Simulation summary

[PBE] SiO2 [P212121], -1.5% biaxial strain in the (100) plane: longest distance from O to its first shell of neighbours = 1.626 Å, strain normal to the (100) plane = -0.378 %
[GW (G0W0@PBE)] GeSi₂O₆ [C2, monoclinic]: theoretical band gap = 7.83 eV
[PBEsol] ordered ZnSe₀.₅Te₀.₅ [R3m, rhombohedral], uniaxial strain ε = +1% along [0001]: energy relative to the unstrained cell = 0.624 meV/atom, uniaxial stress, positive in tension = 0.875 GPa
[r2SCAN] Pt2SeTe3 [C2/m]: density of states within about 0.4 eV of the Fermi level = 0.298 states/eV per atom
[BLYP] SrCr₂As₂ [I4/mmm, tetragonal]: density of states within about 0.2 eV of the Fermi level = 0.703 states/eV per atom, largest spin moment on one atom = 2.462 μB; vs lab value: ordered moment 1.9 μB (for Cr, give or take 0.1, at 12 K, by neutron diffraction, on a polycrystal)
[HSE03] Sc₂S₂Se [P3̄m1, trigonal]: theoretical band gap = 1.61 eV
[r2SCAN] HfTaMoC₃ [P3̄m1, trigonal], P3̄m1 chemical order, 0% hetero-pairs: density of states within about 0.4 eV of the Fermi level = 0.336 states/eV per atom, energy relative to the P3m1 order = 16.13 meV/atom
[LDA (VWN)] GaAlP2 [P-4m2], on the lattice of InAlP2: mean electron mass = 0.09 m_e